Calculated properties

When Ni7Sn (space group Fm-3m) is calculated with PBEsol+DMFT, the largest persistent d-electron local moment in the paramagnet is 0.299 μ_B, the highest instantaneous on-site magnetic moment of the d electrons is 1.050 μ_B and the quasiparticle mass enhancement is 2.033.
We ran PBEsol on FeGe2Mn (space group P4/mmm) (under biaxial strain of -1.5% in the (100) plane) and found that its lattice constant c is 5.674 Å, its ρ is 9.049 g/cm3, its mean NN distance is 2.480 Å, its distance from manganese to the closest atom in its first coordination shell is 2.482 Å, its d_max from Mn to its first coordination shell is 2.482 Å and its perpendicular strain ε⊥ along the (100) normal is 1.369 %.
We ran HSE06 on AlBa2Zn (space group Imm2) (under biaxial strain of -2.25% in the (100) plane) and found that its average of the two in-plane principal stresses (tension taken as positive) is -1.411 GPa.
We ran PET-OMat-S (machine-learned potential) on Co4RuW (space group F-43m) and found that its K0 is 149 GPa.
We ran PBEsol on CrRaS2 (space group P4/nmm) (in the ferromagnetic phase) and found that its magnetic moment is 0.99 μB/atom.
When LuP2Sc (space group R-3m) is calculated with WC, the DOS within ~0.2 eV of EF is 0.128 states/eV per atom.
We ran PBEsol on AgWZr2 (space group P4/mmm) and found that its atomic volume is 18.9 A^3/atom.
When H4MgRb2 (space group I4/mmm) (constrained to the Cs2MgH4 lattice) is calculated with PBEsol, the K0 is 10 GPa.
In the lab, AlAsO4 (P3121) shows a volume of 13.63 Å³/atom (293 K, diffraction). We ran r2SCAN on AlAsO4 (space group C2221) and found that its atomic volume is 15.2 A^3/atom.
When FeCo3Pd (space group Imm2) is calculated with PBEsol, the cell parameter a is 2.575 Å, the lattice parameter b is 3.466 Å, the lattice constant c is 12.94 Å, the ρ is 9.754 g/cm3 and the mean NN distance is 2.450 Å.
When CsF5NiRb (space group Imm2) is calculated with HSE06, the magnetic moment is 0.12 μB/atom.
When Cu2Te3Zr (space group P21/m) is calculated with HSE06+D3(BJ), the atomic volume is 23.7 A^3/atom.